Calculated properties

rhombohedral MgZnO2 [R-3m, #166], under biaxial strain of -4.5% in the (0001) plane by PBEsol+U -> static permittivity 13.1
tetragonal Fe5Co2MnNi2 [P4/mmm, #123], [100] axis strained uniaxially by -2% by CHGNet 0.3.0 (machine-learned potential) -> energy relative to the unstrained cell -0.832 meV/atom, uniaxial stress, positive in tension 1.122 GPa
orthorhombic Pb2Ti2P3F3 [Pmmm, #47], under biaxial strain of -4.5% in the (001) plane by DFT-PBE -> theoretical band gap 0.00 eV
CrVAs2Cl2 [P-6m2], +1% uniaxial strain along [11-20], other dimensions held by DFT (LDA) -> spin polarisation near the Fermi level 29.97 %
orthorhombic Na2TaNbO6 [Amm2, #38] by SevenNet-0 (machine-learned potential) -> shear modulus (Hill average) 14.71 GPa, Young's modulus (Hill average) 40.60 GPa
monoclinic YGa2AlP4 [Pm, #6] by MACE-MPA-0 (machine-learned potential) -> volume 23.1 Å³ per atom
rhombohedral TlGa3AlSb5 [R3m, #160] by WC (remark: doubtful: it includes the strain energy of another functional's geometry) -> energy of formation -0.04 eV per atom
tetragonal Ba2ZrTiO6 [P4/mmm, #123] by DFT-PBEsol (remark: doubtful) -> hole mass (harmonic mean over directions) 1.181 m_e
monoclinic YNb [Cm, #8] by DFT-PBEsol -> volume 23.5 Å³ per atom
In2Ga3PAs4 [R3m] by PET-MAD-S 1.6+D3(BJ) (machine-learned potential) -> elastic constant C44 30.63 GPa, Poisson's ratio (Hill average) 0.269, Vickers hardness (empirical estimate) 5.213 GPa, longitudinal speed of sound in a polycrystal 4.543 km/s, transverse speed of sound in a polycrystal 2.555 km/s, elastic Debye temperature 292.8 K
PbSiC2 [R3m], on the lattice of SnSiC2 by DFT-PBE -> theoretical band gap 0.66 eV
Cu2NiSn [Fm-3m] by DFT-PBEsol -> energy of formation 0.00 eV per atom [experiment: Cu2NiSn (alloy, Fm-3m): formation enthalpy -56.39 kJ/mol (298 K, tin solution drop calorimetry)]
orthorhombic In2GaP2Sb [Imm2, #44], using the In2GaAs2Sb cell parameters by DFT-PBEsol (remark: without LO-TO splitting) -> top optical phonon 307 cm⁻¹
rock salt aluminium nitride, (001) plane strained biaxially by -3%, remaining dimensions unchanged by PET-MAD-S 1.6+D3(BJ) (machine-learned potential) (remark: without LO-TO splitting) -> top optical phonon 598 cm⁻¹ [experiment: AlN (F-43m): highest zone-centre phonon 646 cm⁻¹ (film, infrared spectroscopic ellipsometry)]
rhombohedral YAl3O6 [R3, #146], [0001] axis strained uniaxially by +1.6% by DFT (r2SCAN) (remark: doubtful) -> hole mass (harmonic mean over directions) 2.133 m_e
ScHfCo2 [Pm-3m] by LDA (VWN) (remark: doubtful) -> net moment 0.00 μB per atom